First-principles data

- BaSr2O3 (P-3m1): SevenNet-l3i5 (machine-learned potential) elastic stiffness coefficient c44 47.89 GPa, ν (Hill average) 0.252, polycrystalline longitudinal elastic wave velocity vl 5.168 km s⁻¹, transverse wave speed cT in a polycrystalline solid 2.977 km s⁻¹, Debye temperature ΘD from the average sound velocity 368.5 K
- magnesium silicon nitride (P3m1): MACE-MPA-0 (machine-learned potential) elastic stiffness coefficient c44 25.19 GPa, ν (Hill average) 0.360, polycrystalline longitudinal elastic wave velocity vl 8.088 km s⁻¹, transverse wave speed cT in a polycrystalline solid 3.783 km s⁻¹, Debye temperature ΘD from the average sound velocity 569.6 K [measured: MgSiN2 (Pna21): Poisson's ratio 0.246 (powder), longitudinal speed of sound 10.33 km/s (polycrystal), transverse speed of sound 5.99 km/s (polycrystal), Debye temperature 900 K (polycrystal, from elastic constants)]
- Mg2TiZrO6 (R3): rigid-ion Morse (force field) elastic stiffness coefficient c44 53.71 GPa, ν (Hill average) 0.301, polycrystalline longitudinal elastic wave velocity vl 7.715 km s⁻¹, transverse wave speed cT in a polycrystalline solid 4.114 km s⁻¹, Debye temperature ΘD from the average sound velocity 610.9 K
- Al2AsP (P-4m2): SevenNet-0+D3(BJ) (machine-learned potential) elastic stiffness coefficient c44 41.06 GPa, ν (Hill average) 0.335, hardness (Vickers, empirical estimate) 4.879 GPa, polycrystalline longitudinal elastic wave velocity vl 6.498 km s⁻¹, transverse wave speed cT in a polycrystalline solid 3.234 km s⁻¹, Debye temperature ΘD from the average sound velocity 388.6 K
- tellurium(IV) oxide (P43212): PET-OMAD-S (machine-learned potential) elastic stiffness coefficient c44 32.41 GPa [measured: C44 26.68 GPa (tetragonal, single crystal, 298 K)]
- Li4Rh2CdPb (R3m): MACE-MPA-0 (machine-learned potential) elastic stiffness coefficient c44 16.91 GPa, ν (Hill average) 0.357, polycrystalline longitudinal elastic wave velocity vl 3.516 km s⁻¹, transverse wave speed cT in a polycrystalline solid 1.656 km s⁻¹, Debye temperature ΘD from the average sound velocity 219.0 K
- ordered In0.5Al0.5P (P-4m2): GFN1-xTB (tight binding) elastic stiffness coefficient c44 36.49 GPa, ν (Hill average) 0.321, hardness (Vickers, empirical estimate) 4.268 GPa, polycrystalline longitudinal elastic wave velocity vl 5.490 km s⁻¹, transverse wave speed cT in a polycrystalline solid 2.817 km s⁻¹, Debye temperature ΘD from the average sound velocity 326.8 K
- ThPd4Al8 (I4/mmm): PET-OMat-S (machine-learned potential) elastic stiffness coefficient c44 54.83 GPa, ν (Hill average) 0.274, polycrystalline longitudinal elastic wave velocity vl 5.573 km s⁻¹, transverse wave speed cT in a polycrystalline solid 3.109 km s⁻¹, Debye temperature ΘD from the average sound velocity 403.2 K